Simulation summary

GGA-PBEsol predicts that Ti4Cr (space group I4/m) has a bulk modulus of 126 GPa.
MACE-MPA-0+D3(BJ) (machine-learned potential) predicts that InGaO3 (space group Pcca) has a formation energy of -1.9 eV per atom.
DD-r2SCANH predicts that Ra4SrO5 (space group I4/m) has a computed band gap of 4.4 eV.
GGA-PBEsol gives AuAl4Si (space group P4/mmm) a density of states within about 0.2 eV of the Fermi level of 0.278 states/eV per atom, a shear modulus (Hill average) of 44.61 GPa, a Young's modulus (Hill average) of 116.2 GPa, an elastic constant C11 of 168.7 GPa, an elastic constant C12 of 51.40 GPa and an elastic constant C13 of 73.26 GPa.
MACE-MPA-0 (machine-learned potential) gives Al2In3NAs4 (space group Cm) a longitudinal speed of sound in a polycrystal of 4.550 km/s, a transverse speed of sound in a polycrystal of 2.315 km/s and an elastic Debye temperature of 268.9 K.
r2SCAN+D3(BJ) predicts that InGeBiS (space group P3m1) has a formation energy of -0.3 eV per atom.
vdW-DF2 predicts that MgSnF6 (space group P312) has a shear modulus (Hill average) of 33.48 GPa, a Young's modulus (Hill average) of 82.23 GPa, an elastic constant C11 of 76.04 GPa, an elastic constant C12 of 27.56 GPa and an elastic constant C13 of 36.40 GPa.
r²SCAN gives ScTa2Ru3 (space group P4/mmm) a resistivity from phonons at 300 K (in the basal plane) of 46.86 μΩ cm, a resistivity from phonons at 300 K (along c) of 106.1 μΩ cm, an electron-phonon coupling constant λ of 0.737 and an electrons' mean free path at 300 K of 4.793 nm.
HSE predicts that V6MoRh (space group Cmmm) has a lowest optical phonon at the zone centre (negative if imaginary) of 188.1 cm⁻¹.
HSE predicts that silver aluminium sulfide (space group P3m1) ((10-10) biaxial strain, ε = -0.5%) (remark: without LO-TO splitting) has a highest zone-center phonon of 451 cm⁻¹.
r²SCAN gives MgIrZn2 (space group I4/mmm) a lowest optical phonon at the zone centre (negative if imaginary) of 123.6 cm⁻¹.
GGA-PBEsol gives VFeIrPt (space group Pmmm) (remark: doubtful; without LO-TO splitting) a highest zone-center phonon of 237 cm⁻¹.
GGA-PBEsol predicts that magnesium thiogallate (space group P-42m) has a formation energy of -0.9 eV per atom.
GGA-PBEsol predicts that Ti3WCN (space group Imm2) (remark: without LO-TO splitting) has a highest zone-center phonon of 755 cm⁻¹.
HSE predicts that Ni2AuCu (space group Cmmm) has a density of states within about 0.2 eV of the Fermi level of 0.237 states/eV per atom, a spin polarisation near the Fermi level of -17.44 % and a largest spin moment on one atom of 0.961 μB.
SG4 predicts that CsMg4P2As (space group P4/mmm) has a volume of 25 Å³ per atom.
BEEF-vdW gives KB3S5 (space group P1) (+2.4% uniaxial deformation along [010], cell otherwise fixed) a computed smallest direct gap of 2.769 eV.
r²SCAN predicts that K4IBrCl2F4 (space group Amm2) ((001) biaxial strain, ε = -4.5%) (remark: without LO-TO splitting) has a highest zone-center phonon of 373 cm⁻¹.
DFT-LDA gives MgCdTe2 (space group P-4m2) (at 1.5 GPa) a computed band gap of 1.3 eV.
PET-OMat-S (machine-learned potential) predicts that Ca2VO3 (space group Immm) (+1.6% uniaxial strain along [010], other dimensions held) has a highest zone-centre vibration of the computed cell of 464.6 cm⁻¹, an energy relative to the unstrained cell of 2.194 meV/atom and a uniaxial stress, positive in tension of 3.328 GPa.
r²SCAN gives K3Sc3TeSe5 (space group Cm) a static dielectric constant of 14.
AM05 predicts that zinc blende SiGe (P = 6 GPa) has a computed band gap of 0.4 eV. When Si0.5Ge0.5 (alloy, amorphous) is measured, the optical gap is 1.45 eV (film, hydrogenated a-Si,Ge:H, about 50 at.% Ge, glow discharge, Tauc plot).
MS2 predicts that FeCoAl2 (space group Fm-3m) (P = 10 GPa) has a volume of 11 Å³ per atom.
r²SCAN gives ZrPd2O6 (space group P-31m) (uniaxial strain ε = -0.5% along [1-100]) a lowest optical phonon at the zone centre (negative if imaginary) of 196.9 cm⁻¹, a mean electronic relative permittivity of 8.704 and a long-wavelength refractive index (mean over directions) of 2.950.
HSEsol predicts that In2GaN2As (space group P3m1) (remark: without LO-TO splitting) has a highest zone-center phonon of 624 cm⁻¹.
r²SCAN gives BaAgIBr2 (space group C2/m) a formation energy of -1.7 eV per atom.
r²SCAN predicts that SrIn2S2Se2 (space group Cccm) has a hole mass (harmonic mean over directions) of 0.837 m_e.
HSE gives Ga2PAs (space group P3m1) (+1.12% shear, axes [11-20] and [1-100]) a computed band gap of 1.5 eV. In the lab, unstrained Ga2PAs (alloy, F-43m) shows a band gap of 2.0 eV (300 K).
GGA-PBEsol predicts that YAgSe2 (space group C2/m) (+0.5% biaxial strain in the (010) plane) has a volume of 25 Å³ per atom.
DFT-LDA predicts that Rb2KTlI4 (space group P2/m) has a formation energy of -1.5 eV per atom.
DD-r2SCANH predicts that ThSe2Cl2 (space group C2/m) ((001) biaxial strain, ε∥ = +3%, ε⊥ = 0) has a computed smallest direct gap of 2.894 eV.
AM05 gives K2NaNbO8 (space group I-42m) a lowest optical phonon at the zone centre (negative if imaginary) of 36.11 cm⁻¹.